Calculated properties

When PdCo<sub>2</sub>RuSi<sub>8</sub> (#123) (external pressure of 8 GPa) is calculated with vdW-DF, the theoretical bandgap is 0.00 eV.
When ordered Ta<sub>0.75</sub>Nb<sub>0.25</sub>Ru (#139) is calculated with PBE, the a is 4.332 angstrom, the cell parameter along the c axis is 13.68 angstrom, the mass per unit volume is 13.45 g/cm³, the average nearest-neighbor distance ⟨d<sub>NN</sub>⟩ is 2.726 angstrom, the minimum first-shell coordination distance d<sub>min</sub> of Ru is 2.693 angstrom and the first-shell Ru bond distance (max.) is 3.208 angstrom.
When a nanosheet of ReMoSe<sub>4</sub> (in the unit cell of MoReS<sub>4</sub>) is calculated with PBEsol, the average DOS within approximately ±0.2 eV of the Fermi level is 0.378 states/eV per atom.
We ran PBE on SnZnPAs (#160) and found that its a is 4.138 angstrom, its cell parameter along the c axis is 20.06 angstrom, its mass per unit volume is 4.855 g/cm³ and its average nearest-neighbor distance ⟨d<sub>NN</sub>⟩ is 2.490 angstrom.
We ran HSE06 on LuPb2NbO6 (P4/mmm) and found that its theoretical bandgap is 2.24 eV.
We ran PBEsol on Ti<sub>2</sub>La<sub>3</sub>N<sub>3</sub>O<sub>4</sub> (#119) and found that its electron effective mass m* is 0.43 m₀.
We ran LAK on rock-salt titanium mononitride and found that its average DOS within approximately ±0.2 eV of the Fermi level is 0.418 states/eV per atom and its average v<sub>F</sub> is 7.224 10⁵ m/s.
We ran PBEsol on TaZrN2 (P-6m2) (on the lattice of HfZrN2) and found that its average DOS within approximately ±0.2 eV of the Fermi level is 0.452 states/eV per atom, its directionally averaged bare plasma frequency is 4.938 eV, its intraband plasma frequency ω<sub>p</sub> (E ∥ ab) is 3.770 eV, its Drude plasma energy ħω_p along the c axis is 6.689 eV, its directionally averaged resistivity–mean free path product is 9.632 10⁻¹⁶ Ω m² and its in-plane ρλ product is 16.36 10⁻¹⁶ Ω m².
When SrCaHfPbO6 (F-43m) is calculated with PBEsol (remark: doubtful), the hole conductivity effective mass (directional harmonic mean) is 1.222 m₀.
We ran PBE on ordered AlSb<sub>0.25</sub>As<sub>0.75</sub> (#215) and found that its compression modulus is 62 GPa.
When LiAsF6 (R-3) (-3% uniaxial strain along [11-20]) is calculated with PBE, the theoretical bandgap is 5.12 eV.
We ran GW (G0W0 from PBE) on tungstic oxide (#221) (+0.8% isotropic strain within the (110) plane) and found that its theoretical lowest direct bandgap is 2.255 eV. Measurements on unstrained WO3 (P21/c) find a smallest direct gap of 3.5 eV (direct optical gap, photoelectrochemical).
When Ga<sub>2</sub>MgS<sub>2</sub>Se<sub>2</sub> (#5) is calculated with PBE0@PBE, the theoretical bandgap is 3.95 eV.
We ran PBE+D3 on SbAl<sub>2</sub>PAs<sub>2</sub> (#8) and found that its ΔH<sub>f</sub> is -0.20 eV/atom.
We ran PBE on PbSi<sub>5</sub>C<sub>6</sub> (#156) and found that its ΔH<sub>f</sub> is 0.17 eV/atom.
When Cd4Hg2STe5 (P3m1) (+2% uniaxial strain along [0001]) is calculated with PBE, the average volume per atom is 35.1 Å³ per atom.
We ran PBEsol on ZnCd<sub>2</sub>Se<sub>3</sub> (#156) and found that its theoretical lowest direct bandgap is 0.540 eV. In the lab, ZnCd2Se3 (alloy, P63mc) shows a band gap of 1.99 eV (295 K, photoluminescence).
When L11 CuNi (-2% isotropic strain within the (0001) plane) is calculated with WC (remark: doubtful), the total magnetic moment per atom is 0.00 Bohr magnetons per atom.
When strontium magnesium tungstate (#87) (+1% isotropic strain within the (001) plane) is calculated with PBE, the a is 5.676 angstrom, the cell parameter along the c axis is 7.987 angstrom, the mass per unit volume is 6.186 g/cm³, the average nearest-neighbor distance ⟨d<sub>NN</sub>⟩ is 2.088 angstrom, the minimum first-shell coordination distance d<sub>min</sub> of W is 1.930 angstrom and the first-shell W bond distance (max.) is 1.941 angstrom. In the lab, unstrained Sr2MgWO6 (I4/m) shows a = 5.588, c = 7.945 Å (295 K, powder diffraction).
We ran PBE on PdPt<sub>3</sub>Si<sub>4</sub> (#26) and found that its average DOS within approximately ±0.4 eV of the Fermi level is 0.251 states/eV per atom.
When AlYN<sub>2</sub> (#156) (-2.4% isotropic strain within the (0001) plane) is calculated with PBEsol, the a is 3.364 angstrom, the cell parameter along the c axis is 11.16 angstrom, the mass per unit volume is 4.371 g/cm³, the average nearest-neighbor distance ⟨d<sub>NN</sub>⟩ is 1.995 angstrom, the minimum first-shell coordination distance d<sub>min</sub> of Al is 1.873 angstrom and the first-shell Al bond distance (max.) is 2.013 angstrom.
When Sc2InN3 (I4/mmm) is calculated with SevenNet-0 (machine-learned potential) (remark: without LO-TO splitting), the maximum zone-center phonon frequency (no LO-TO splitting) is 512 cm⁻¹.
When Zn5Se2Te3 (R3m) is calculated with Stillinger-Weber (force field), the average volume per atom is 26.1 Å³ per atom.
We ran PBEsol on GeS (R3m) (-4.5% biaxial strain in the (0001) plane, other dimensions held) and found that its lowest optical phonon frequency at Γ (imaginary shown as negative) is 105.2 cm⁻¹.
We ran Tersoff (force field) on ordered Ge<sub>0.875</sub>Si<sub>0.125</sub> (#156) and found that its lowest optical phonon frequency at Γ (imaginary shown as negative) is 74.57 cm⁻¹.
When alpha-Pd<sub>3</sub>Nb is calculated with SCAN, the average DOS within approximately ±0.2 eV of the Fermi level is 0.435 states/eV per atom and the average v<sub>F</sub> is 4.820 10⁵ m/s.
We ran PBEsol on nickel monoaluminide (#164) (in the unit cell of TiAl) and found that its average DOS within approximately ±0.2 eV of the Fermi level is 0.780 states/eV per atom, its average v<sub>F</sub> is 3.668 10⁵ m/s, its directionally averaged bare plasma frequency is 4.995 eV, its intraband plasma frequency ω<sub>p</sub> (E ∥ ab) is 4.559 eV, its Drude plasma energy ħω_p along the c axis is 5.771 eV and its directionally averaged resistivity–mean free path product is 10.05 10⁻¹⁶ Ω m².
We ran PBEsol on Ni3SeO6 (R3) (+0.5% biaxial strain in the (10-10) plane) (remark: not the ground state) and found that its cell parameter along the c axis is 13.49 angstrom, its mass per unit volume is 6.051 g/cm³, its average nearest-neighbor distance ⟨d<sub>NN</sub>⟩ is 1.911 angstrom, its minimum first-shell coordination distance d<sub>min</sub> of Se is 1.843 angstrom, its first-shell Se bond distance (max.) is 1.938 angstrom and its relative change in the (10-10) interplanar spacing is -0.435 %.
When Si<sub>2</sub>CO<sub>6</sub> (#5) (-0.5% isotropic strain within the (001) plane) is calculated with PET-OMat-S (machine-learned potential), the average volume per atom is 10.6 Å³ per atom.
When chalcopyrite CuBS<sub>2</sub> (+0.5% isotropic strain within the (001) plane) is calculated with LDA, the average volume per atom is 13.6 Å³ per atom.
When Li3Ag2F5 (Immm) (+1.6% biaxial strain in the (001) plane) is calculated with PBEsol, the first-shell Ag bond distance (max.) is 2.579 angstrom and the relative change in the (001) interplanar spacing is -1.250 %.
When AlScBi<sub>2</sub>O<sub>6</sub> (#123) is calculated with PBEsol, the electron effective mass m* is 0.16 m₀.